First-principles data

Sc₃CoAl₃Sn₂ (space group P6̄2m, no. 189), (101̄0) face, slab thickness = 18.0 Å by r²SCAN -> work function 3.9 eV
NiAu₄Cu₅ (space group P4/mmm, no. 123), (110) face, slab thickness = 8.2 Å by optPBE-vdW -> theoretical band gap 0.0 eV
Sc₃AuO₆ (space group P1̄, no. 2), (100) face, slab thickness = 9.6 Å by r2SCAN+D3(BJ) -> electron affinity 3.5 eV
Mn₃FeAl₄ (space group P4/mmm, no. 123), Ga replacing Fe (Ga(Fe)), on 1 of 4 sublattice sites by r²SCAN -> density of states within about 0.4 eV of the Fermi level 0.469 states/eV per atom, spin polarisation near the Fermi level -32.30 %, net spin moment of the cell 34.02 μB, largest spin moment on one atom 2.775 μB
CsAuTe, (001) slab, thickness ~14 Å, Na replacing the outermost Cs atoms by r²SCAN -> theoretical band gap 1.3 eV
La₂Pd₅Ge₂ (space group P4/mmm, no. 123), neutral Pd antisite on the Ge site (Pd(Ge)), cell size N_atoms = 36 by r²SCAN -> density of states within about 0.4 eV of the Fermi level 0.409 states/eV per atom
Y₃RuNi₂ (space group P4/mmm, no. 123), (110) face, slab thickness = 9.4 Å by r²SCAN -> surface energy 1.4 J/m2
FeRh2Se4 (space group P-1), Cr substituting for Fe, 1 in 4 by PET-OMat-S (machine-learned potential) -> substitution energy -0.5 eV
γ-indium monoselenide (space group R3m, no. 160), atomically thin sheet, layer count 2 by rVV10 -> electron affinity 5.0 eV; vs expt.: InSe (layered, R3m): electron affinity = 4.45 eV (few layers)
MgHf₂Ir₃ (space group P4/mmm, no. 123), (101) face, slab thickness = 15.0 Å by MS0 (remark: doubtful: it includes the strain energy of another functional's geometry) -> surface energy 2.5 J/m2
magnesium iodide (space group P3m1, no. 156), atomically thin sheet, layer count 1 by r2SCAN+D3(BJ) -> electron affinity 2.4 eV
Ba3In2Sn3 (space group P21/m) by r²SCAN -> lattice constant a 5.024 Å, lattice constant b 16.90 Å, lattice constant c 7.071 Å
ordered Hf₀.₇₅Zr₀.₂₅S₂ (space group R3̄m, no. 166) by r2SCAN+D3(BJ) -> energy of mixing from HfS2 and ZrS2 in the R-3m structure 0.762 meV/atom
silicon diselenide (space group P2₁/c, no. 14) by GGA-PBEsol -> theoretical widest gap near the Fermi level 1.989 eV, theoretical gap between filled and empty levels 1.989 eV; vs expt.: SiSe2 (phase not stated): band gap = 2.4 eV
ordered Sc₂Al₀.₂₅In₀.₇₅Se (space group R3̄m, no. 166) by r²SCAN -> energy of formation -1.1 eV/atom
La₃In₂Ga₂ (space group C2/m, no. 12) by HSE12 -> theoretical band gap 0.0 eV